Ti2Ba3S7 [I4/mmm], under 1 GPa; optPBE-vdW; cell volume per atom 24.2 A^3/atom
Rh2TaMg [P4/mmm]; TPSS; cell volume per atom 15.6 A^3/atom
InO (indium monoxide) [I4/mmm]; PET-OMAD-S (machine-learned potential); cell volume per atom 18.2 A^3/atom
AlGaMgO4 [R3m]; DFT-r2SCAN; cell volume per atom 10.1 A^3/atom
ordered CuSn0.5Ge0.5As2 [I-4]; DFT-r2SCAN; cell volume per atom 22.5 A^3/atom
NbTi3N [Pm-3m]; r2SCAN+SOC; cell volume per atom 14.5 A^3/atom
In2ZnTe2Se2 [C2]; PBE0; cell volume per atom 31.1 A^3/atom
ordered Zr0.25Ti0.75C [I4/mmm]; SevenNet-l3i5 (machine-learned potential); cell volume per atom 11.0 A^3/atom
In4Ca2SO7 [R3m]; SevenNet-0+D3(BJ) (machine-learned potential); cell volume per atom 15.2 A^3/atom
ordered Sr0.5Ca0.5O [P4/mmm], under 4 GPa; DFT-r2SCAN; cell volume per atom 15.1 A^3/atom
Cr3Si-type PtTi3, (111) plane strained biaxially by -2%; DFT (LDA); cell volume per atom 14.8 A^3/atom [expt.: unstrained PtTi3 (Pm-3n): volume = 15.91 Å³/atom (diffraction)]
Mg2Cd2ZnTe5 [Imm2]; DFT-r2SCAN; cell volume per atom 33.3 A^3/atom
Zr2HfCa3Sb6 [Cm]; DFT-PBEsol; cell volume per atom 27.5 A^3/atom
ordered Mg0.5Zn0.5S0.75Te0.25 [Amm2], uniaxial strain ∥ [010]: -2.4%; MACE-MPA-0 (machine-learned potential); cell volume per atom 23.8 A^3/atom
SrTe (strontium telluride) [P63/mmc], uniaxial strain ∥ [11-20]: +2.4%; DFT-r2SCAN; cell volume per atom 38.7 A^3/atom
NiAlGe [F-43m], +2.4% uniaxial strain along [110]; DFT-r2SCAN; cell volume per atom 14.7 A^3/atom
ordered Zn0.75Cd0.25S0.25Se0.5Te0.25 [P1]; DFT-PBEsol; cell volume per atom 24.1 A^3/atom
PdCu2Ir2 [C2/m]; DFT (LDA); cell volume per atom 12.9 A^3/atom
YZnIn5 [P4/mmm]; DFT-HSE06; cell volume per atom 24.6 A^3/atom
ZnCu2SiS2Se2 [Fmm2]; DFT-PBEsol; cell volume per atom 19.1 A^3/atom
SrCs2Se2O8 [R-3m]; r2SCAN0+SOC; cell volume per atom 17.6 A^3/atom
NaAlSn2O6 [R3]; DFT-HSE06; cell volume per atom 11.1 A^3/atom
BiSeO [I4/mmm], uniaxial strain ∥ [001]: -1%; PBEsol+D3; cell volume per atom 20.1 A^3/atom
PdPtSe4 [P21/c], (001) plane strained biaxially by +1.5%; rVV10; cell volume per atom 23.3 A^3/atom
Rb2Ca2SbBi [P4mm]; DFT-r2SCAN; cell volume per atom 42.1 A^3/atom
LaCO3F [P-62m]; DFT (LDA); cell volume per atom 11.9 A^3/atom
ordered Sn0.25Ge0.75S2 [C2/m]; BEEF-vdW; cell volume per atom 22.8 A^3/atom
SrCa2LaNi [P4/mmm]; DFT-HSE06; cell volume per atom 37.0 A^3/atom
Sn2InAu2Sb [P-4m2]; DFT-HSE06; cell volume per atom 25.3 A^3/atom
Cu3HfS4 [P-43m]; DFT-r2SCAN; cell volume per atom 21.2 A^3/atom
Al2BeTe3Se [P1], uniaxial strain ∥ [100]: -1.5%; DFT (LDA); cell volume per atom 25.9 A^3/atom
Ti2Ni2BaO7 [I4/mmm]; DFT-r2SCAN (remark: not the ground state); cell volume per atom 11.1 A^3/atom